Calculated properties

DFT (r2SCAN) gives BaSO4 in Pnma a volume of 14.5 Å³ per atom. In the lab, it shows a volume of 14.45 Å³/atom (diffraction). hybrid DFT (HSE06) predicts that Sr5Si2N6 in C2/c has a theoretical band gap of 2.48 eV. DFT (r2SCAN) predicts that Ge3 V5 in I4/mcm has a largest atomic moment of 1.06 μB, a magnetisation of 0.00 T, a size of the spin polarisation at Fermi level of 0.00 % and a lead of parallel spins over the best other order of -21 meV per magnetic atom. hybrid DFT (HSE06) gives Zn2SeS in P-4m2 a theoretical least direct gap of 2.76 eV.